{"compound": "GaAl2P2As", "space_group": "P3m1", "system": "ε_biax = +2% in the (0001) plane", "method": "PET-MAD-S 1.6 (machine-learned potential)", "average volume per atom [Å³ per atom]": 21.9}
{"compound": "VCr3", "space_group": "Fm-3m", "method": "GGA-PBEsol", "average volume per atom [Å³ per atom]": 11.5}
{"compound": "cuprite (Cu2O)", "system": "+1% uniaxial deformation along [001]", "method": "GGA-PBEsol", "average volume per atom [Å³ per atom]": 12.6, "experimental value": "unstrained Cu2O (Pn-3m): volume = 12.96 Å³/atom (diffraction)"}
{"compound": "HfNbC2", "space_group": "R-3m", "method": "GGA-PBEsol", "average volume per atom [Å³ per atom]": 11.6}
{"compound": "fcc Ca", "space_group": "Fm-3m", "method": "PET-MAD-S 1.6 (machine-learned potential)", "average volume per atom [Å³ per atom]": 43.1, "experimental value": "volume = 43.93 Å³/atom (298 K, diffraction)"}
{"compound": "hexagonal close-packed Y", "method": "GGA-PBEsol", "average volume per atom [Å³ per atom]": 31.2, "experimental value": "volume = 33.18 Å³/atom (diffraction)"}
{"compound": "normal spinel Mg2SnO4", "space_group": "Fd-3m", "method": "PET-OMAD-S (machine-learned potential)", "average volume per atom [Å³ per atom]": 11.3}
{"compound": "fluorite-type CoSi2", "space_group": "Fm-3m", "system": "at 5 GPa", "method": "vdW-DF-cx", "average volume per atom [Å³ per atom]": 12.5, "experimental value": "CoSi2 (Fm-3m) at ambient pressure: volume = 12.87 Å³/atom (diffraction)"}
{"compound": "ordered CdSe0.5S0.5", "space_group": "P-4m2", "method": "Stillinger-Weber (force field)", "average volume per atom [Å³ per atom]": 26.2}
{"compound": "α-Ti", "method": "GGA-PBE", "average volume per atom [Å³ per atom]": 17.4, "experimental value": "volume = 17.66 Å³/atom (diffraction)"}
{"compound": "zinc-blende MgSe", "space_group": "F-43m", "method": "GGA-PBEsol", "average volume per atom [Å³ per atom]": 26.2}
{"compound": "LaIrSi3", "space_group": "I4mm", "system": "ε_biax = -1% in the (001) plane", "method": "GGA-PBE", "average volume per atom [Å³ per atom]": 18.0, "experimental value": "unstrained LaIrSi3 (I4mm): volume = 17.99 Å³/atom (diffraction)"}
{"compound": "zinc-blende GaAs", "space_group": "F-43m", "system": "ε_biax = -1.5% in the (111) plane", "method": "GFN1-xTB (tight binding)", "average volume per atom [Å³ per atom]": 23.6, "experimental value": "unstrained GaAs (F-43m): volume = 22.59 Å³/atom (diffraction)"}
{"compound": "brucite MgH2O2", "space_group": "P-3m1", "system": "at 1.5 GPa", "method": "r2SCAN+D4", "average volume per atom [Å³ per atom]": 7.6, "experimental value": "MgH2O2 (P-3m1) at ambient pressure: volume = 8.15 Å³/atom (diffraction)"}
{"compound": "Ta2VN3", "space_group": "P-62m", "method": "r²SCAN", "average volume per atom [Å³ per atom]": 10.8}
{"compound": "2H-SnS2", "method": "LDA", "average volume per atom [Å³ per atom]": 21.8}
{"compound": "W2RhAl5", "space_group": "P4/mmm", "method": "optB86b-vdW", "average volume per atom [Å³ per atom]": 14.9}
{"compound": "MgGeO2", "space_group": "R-3m", "method": "SevenNet-l3i5 (machine-learned potential)", "average volume per atom [Å³ per atom]": 11.5}
{"compound": "zinc-blende CdTe", "space_group": "F-43m", "system": "-1% biaxial strain in the (001) plane", "method": "Stillinger-Weber (force field)", "average volume per atom [Å³ per atom]": 34.0, "experimental value": "unstrained CdTe (F-43m): volume = 34.01 Å³/atom (diffraction)"}
{"compound": "cubic BAs", "method": "WC", "average volume per atom [Å³ per atom]": 13.9, "experimental value": "volume = 13.63 Å³/atom (diffraction)"}
{"compound": "VTaNbC3", "space_group": "I4mm", "method": "GGA-PBE", "average volume per atom [Å³ per atom]": 10.6}
{"compound": "YPt5", "space_group": "P6/mmm", "method": "PET-OMAD-S (machine-learned potential)", "average volume per atom [Å³ per atom]": 17.7}
{"compound": "Ti3BPb", "space_group": "Pm-3m", "method": "r²SCAN", "average volume per atom [Å³ per atom]": 16.3}
{"compound": "wurtzite AlN", "space_group": "P6_3mc", "method": "GGA-PBEsol", "average volume per atom [Å³ per atom]": 10.5, "experimental value": "volume = 10.43 Å³/atom (diffraction)"}
{"compound": "hcp Cd", "space_group": "P63/mmc", "system": "at 4 GPa", "method": "WC", "remark": "doubtful: the cell's symmetry or starting geometry may have kept it from a lower structure", "average volume per atom [Å³ per atom]": 19.4, "experimental value": "Cd (P63/mmc) at ambient pressure: volume = 21.59 Å³/atom (diffraction)"}
{"compound": "rock-salt BaS", "method": "r²SCAN", "average volume per atom [Å³ per atom]": 33.1, "experimental value": "volume = 32.58 Å³/atom (diffraction)"}
{"compound": "rock-salt YAs", "space_group": "Fm-3m", "system": "-4.5% biaxial strain in the (001) plane", "method": "PET-OMat-S (machine-learned potential)", "average volume per atom [Å³ per atom]": 22.9, "experimental value": "unstrained YAs (Fm-3m): volume = 24.21 Å³/atom (diffraction)"}
{"compound": "KI", "space_group": "Fm-3m", "method": "AM05", "average volume per atom [Å³ per atom]": 45.3, "experimental value": "volume = 44.09 Å³/atom (diffraction)"}
{"compound": "B2 CoAl", "space_group": "Pm-3m", "system": "ε_biax = +0.75% in the (111) plane", "method": "LDA", "average volume per atom [Å³ per atom]": 11.0}
{"compound": "AlB2-type HfB2", "method": "GGA-PBE", "average volume per atom [Å³ per atom]": 10.0, "experimental value": "volume = 9.90 Å³/atom (diffraction)"}
{"compound": "tetragonal TiH2", "method": "PET-OMat-S (machine-learned potential)", "average volume per atom [Å³ per atom]": 7.2, "experimental value": "volume = 7.25 Å³/atom (diffraction)"}
{"compound": "ordered Sr0.75Ca0.25S", "space_group": "Pm-3m", "method": "PET-MAD-S 1.6 (machine-learned potential)", "average volume per atom [Å³ per atom]": 26.6}